DFT results

Na3TaO4 (C2/m) by DFT-HSE06 => average volume per atom 14.5 Å³ per atom
PtSeS (P2/m, No. 10) by r2SCAN+rVV10 => average volume per atom 20.1 Å³ per atom
MgGa2 (Imma, No. 74) by DFT-PBEsol => average volume per atom 18.3 Å³ per atom; vs experiment: MgGa2 (P63/mmc): volume = 19.01 Å³/atom (diffraction)
Hg2SCN (P-1) by optB88-vdW => average volume per atom 22.5 Å³ per atom
InSbO4 (I41md, No. 109) by r2SCAN+rVV10 => average volume per atom 12.2 Å³ per atom
Sr2ZnO2Br2 (I4/mmm, No. 139) by r2SCAN+rVV10 => average volume per atom 19.5 Å³ per atom
Y2NiPo6 (Amm2, No. 38) by r2SCAN+rVV10 => average volume per atom 30.1 Å³ per atom
cubic K2LiAlF6 (Fm-3m) by DFT-r2SCAN => average volume per atom 11.9 Å³ per atom; vs experiment: volume = 12.06 Å³/atom (diffraction)
La4Si3 (I-43d, No. 220) by DFT-r2SCAN => average volume per atom 29.1 Å³ per atom
LuCuSi (P63/mmc, No. 194) by DFT-PBEsol => average volume per atom 16.9 Å³ per atom; vs experiment: volume = 17.33 Å³/atom (diffraction)
AgI2Br2 (R-3m) by vdW-DF3-opt2 => average volume per atom 33.1 Å³ per atom
Sr2La2N3H (R-3m, No. 166) by DFT-HSE06 => average volume per atom 19.1 Å³ per atom
CsBiO2 (Pma2) by r2SCAN+rVV10 => average volume per atom 24.8 Å³ per atom
K2ZrS3 (Cmc21, No. 36) by r2SCAN+rVV10 => average volume per atom 28.5 Å³ per atom
KMo4S8 (P-1, No. 2) by r2SCAN+rVV10 => average volume per atom 22.3 Å³ per atom
ReGa (P63/mmc) by DFT-r2SCAN => average volume per atom 15.4 Å³ per atom